DFT results

SevenNet-0+D3(BJ) (machine-learned potential) predicts that Mo2S3Te in Imm2 has a cell volume per atom of 19.5 A^3/atom.
PBE gives TaRe in Cmmm (-0.5% uniaxial strain along [010]) a cell volume per atom of 16.3 A^3/atom.
MACE-MPA-0 (machine-learned potential) gives CuAu-ordered GaInSb2 (at p = 1.5 GPa) a cell volume per atom of 31.8 A^3/atom.
Tersoff (force field) gives GeSi15 in Amm2 (+1% biaxial strain in the (010) plane) a cell volume per atom of 20.5 A^3/atom.
PBE gives MgZnO2 in P-6m2 a cell volume per atom of 11.6 A^3/atom.
PET-OMAD-S (machine-learned potential) predicts that Ag2CuSn in #31 has a cell volume per atom of 16.7 A^3/atom.
rigid-ion Morse (force field) predicts that Ca2TiSnO6 in P4/mmm has a cell volume per atom of 12.2 A^3/atom.
EAM (force field) predicts that CoAl2 in #164 (remark: doubtful: it relaxed to a cell whose proportions differ from the given one's by over 8%) has a cell volume per atom of 14.6 A^3/atom.
PBEsol gives MgPtMnO4 in Imma (spins alternating (110) planes) a cell volume per atom of 11.4 A^3/atom.
PBEsol gives NiCu5Al2 in #166 a cell volume per atom of 11.9 A^3/atom.
PBE gives KLuHf2Se6 in Amm2 a cell volume per atom of 28.9 A^3/atom.
PET-OMat-S (machine-learned potential) predicts that In2PAs in #115 (ε_biax = +2% in the (100) plane) has a cell volume per atom of 28.8 A^3/atom.
PBEsol predicts that Cu3PS4 in #6 (ε_biax = -0.8% in the (001) plane) has a cell volume per atom of 16.8 A^3/atom. Experimentally, unstrained Cu3PS4 (Pmn21) has a volume of 17.52 Å³/atom (diffraction).
PBEsol predicts that SiGe in I-4m2 (+3% uniaxial strain along [110]) has a cell volume per atom of 21.6 A^3/atom.
PBE predicts that rhombohedral Ba2BiTaO6 has a cell volume per atom of 16.1 A^3/atom.
PBEsol gives HfTi2W3N6 in #156 a cell volume per atom of 10.0 A^3/atom.
PET-OMat-S (machine-learned potential) predicts that MoWCo4 in P-6m2 has a cell volume per atom of 12.0 A^3/atom.
MACE-MPA-0 (machine-learned potential) predicts that ZrHfN in #31 has a cell volume per atom of 15.8 A^3/atom.
r2SCAN predicts that Zn4InScO7 in P63/mmc has a cell volume per atom of 12.3 A^3/atom.
PBEsol predicts that CsCl-type YIr has a cell volume per atom of 19.3 A^3/atom. As measured, it has a volume of 19.65 Å³/atom (diffraction).
EAM (force field) predicts that 2H-Ag has a cell volume per atom of 17.2 A^3/atom. Experimentally, Ag (P63/mmc) has a volume of 17.81 Å³/atom (diffraction).
rigid-ion Morse (force field) predicts that MgZnSiO4 in #74 (ε_biax = +1.6% in the (001) plane) has a cell volume per atom of 10.0 A^3/atom.
PET-MAD-S 1.6+D3(BJ) (machine-learned potential) predicts that Al2PAs in #160 (uniaxially strained by +3% along [0001]) has a cell volume per atom of 21.8 A^3/atom.
MACE-MPA-0 (machine-learned potential) gives Sc2LaAlO6 in R3 (at 3 GPa) a cell volume per atom of 12.0 A^3/atom.